compound  space group  system  method  remark  result  experiment
YAl3  Fm-3m  -  SevenNet-0 (machine-learned potential)  -  average volume per atom 19.1 Å³/atom  -
HfSi$_3$O$_8$  Fmm2, orthorhombic  at 6 GPa  LDA  -  computed minimum direct band gap 4.834 eV  -
ilmenite-type MnNiO$_3$  -  biaxially strained by -0.8% in the (0001) plane  GGA-PBEsol  -  average volume per atom 9.0 Å³/atom  -
GeSi$_3$O$_8$  Cmmm, orthorhombic  biaxially strained by +0.5% in the (001) plane  GGA-PBEsol  -  first-shell Ge bond distance (max.) 1.908 Å; strain along the (001) plane normal -0.274 %  -
LiPdGaF$_6$ (lithium palladium gallium fluoride)  P$\bar{3}$1c, trigonal  -  PET-OMat-S (machine-learned potential)  -  average volume per atom 11.9 Å³/atom  -
CoNiSi$_4$ (cobalt nickel silicide)  R$\bar{3}$m, rhombohedral  uniaxially strained by -0.75% along [11$\bar{2}$0]  GGA-PBE  -  lattice constant a 3.806 Å; cell parameter along the c axis 18.70 Å; D$_{calc}$ 4.910 g/cm³; mean distance to the closest neighbouring atom 2.309 Å; minimum first-shell distance around Ni 2.338 Å; first-shell Ni bond distance (max.) 2.369 Å  -
Li6S2HBr  C2  -  optB88-vdW  -  effective mass of electrons 0.49 mₑ  -
antifluorite lithium selenide  -  -  PET-OMAD-S (machine-learned potential)  -  average volume per atom 17.5 Å³/atom  volume = 18.05 Å³/atom (diffraction)
Pb$_3$C$_2$Ge  Cmc2$_1$, orthorhombic  at 4 GPa  GGA-PBEsol  -  lattice constant a 3.558 Å; unit-cell edge length b 23.73 Å; cell parameter along the c axis 5.863 Å; D$_{calc}$ 9.637 g/cm³; mean distance to the closest neighbouring atom 2.329 Å; minimum first-shell distance around C 2.226 Å  -
tungsten trisulfide (WS$_3$)  P$\bar{4}$2$_1$m, tetragonal  -  GGA-PBE  doubtful: it includes the strain energy of another functional's geometry  heat of formation -0.01 eV atom⁻¹  -
PrBiTe$_2$Cl$_2$  P4mm, tetragonal  uniaxially strained by -0.5% along [110]  MACE-MPA-0+D3(BJ) (machine-learned potential)  -  ΔE vs. the undeformed cell 0.206 meV atom⁻¹; tension-positive uniaxial stress -0.488 GPa  -
KBH$_8$O$_7$  P$\bar{1}$, triclinic  -  PBE+D3(BJ)  -  heat of formation -1.28 eV atom⁻¹  -
CoCuAl$_2$ intermetallic  P4/mmm, tetragonal  at 8 GPa  r²SCAN  -  DOS within ~0.2 eV of E$_F$ 0.263 states/eV per atom; Fermi-surface average of v$_F$ 7.846 10⁵ m/s; DOS spin polarization near E$_F$ 6.94 %; maximum spin magnetic moment on a single atom 0.711 μ_B  -
TaMoS4  -  sheet  optB86b-vdW  -  work function 6.10 eV  -
L10 FePt  P4/mmm  at 10 GPa  MEAM (force field)  -  average volume per atom 12.8 Å³/atom  FePt (P4/mmm) at ambient pressure: volume = 13.70 Å³/atom (diffraction)
Pb$_2$NbSnO$_6$ (lead niobium tin oxide)  P4/mmm, tetragonal  -  GGA-PBEsol  -  average volume per atom 13.5 Å³/atom  -
AgAlSSe  Cc, monoclinic  biaxially strained by +0.75% in the (010) plane  GGA-PBE  -  first-shell Ag bond distance (max.) 2.697 Å; strain along the (010) plane normal -0.683 %  -
In$_2$CS  P3m1, trigonal  -  GGA-PBEsol  doubtful  heat of formation 0.26 eV atom⁻¹  -
NaLiSe (sodium lithium selenide)  F$\bar{4}$3m, cubic  biaxially strained by -2.25% in the (001) plane, cell otherwise fixed  GGA-PBE  -  hole effective mass m$_h$* harmonically averaged over directions 0.699 mₑ; ΔE vs. the undeformed cell 5.312 meV atom⁻¹; average in-plane normal stress (+ tensile, − compressive) -1.672 GPa  -
SnSeTe  -  2D sheet  GGA-PBEsol  doubtful  work function 5.28 eV  -
CsCl-type iron monosilicide  -  -  GGA-PBE  -  D$_{calc}$ 6.547 g/cm³; mean distance to the closest neighbouring atom 2.400 Å; lattice constant a 2.771 Å; shortest distance between iron and a neighbouring atom 2.400 Å  FeSi (Pm-3m): a = 2.77 Å (film, X-ray diffraction); FeSi (ε (cubic), P213): density = 6.2 g/cm³ (300 K)
Na2AuClBr2  P3m1  -  GGA-PBE  -  effective mass of electrons 0.35 mₑ  -
3R-molybdenum diselenide  -  biaxially strained by +0.75% in the (0001) plane  LDA (VWN)  -  effective mass of electrons 0.58 mₑ  MoSe2 (P63/mmc): electron mass = 0.8 m_e (monolayer)
Sn$_2$BiTaO$_6$ (tin bismuth tantalum oxide)  Pmm2, orthorhombic  -  LAK  -  effective mass of electrons 0.67 mₑ  -
silver aluminate (AgAlO$_2$)  P6$_3$/mmc, hexagonal  -  GGA-PBEsol  -  ε(0) 10.6  -
MgCd5O6  P31m  -  PBEsol+D3(BJ)  doubtful: it includes the strain energy of another functional's geometry  heat of formation -1.27 eV atom⁻¹  -
WV3P4  P-3m1  -  GGA-PBEsol  -  computed electronic band gap 0.00 eV  -
hafnium germanate (HfGeO$_4$)  P$\bar{4}$m2, tetragonal  at 16 GPa  GW (G0W0 from PBE)  -  computed minimum direct band gap 2.586 eV  -
19H-SiC  P3m1  +2.25% biaxial strain in the (11-20) plane, other dimensions held  GFN1-xTB (tight binding)  -  effective mass of electrons 0.64 mₑ  unstrained SiC (α, P63mc): electron mass = 0.6 m_e (averaged effective mass)
GeSiO$_4$  C2, monoclinic  -  HSE06@PBE  -  computed electronic band gap 6.29 eV  -
NiCu5  P-3m1  -  EAM (force field)  -  average volume per atom 11.7 Å³/atom  -
In$_2$GaAlP$_4$ (indium gallium aluminum phosphide)  P3m1, trigonal  ordering with P3m1 symmetry, 40% of pairs unlike  GGA-PBE  -  energy per atom referenced to the P3m1-ordered phase with 20% unlike pairs -1.082 meV atom⁻¹  -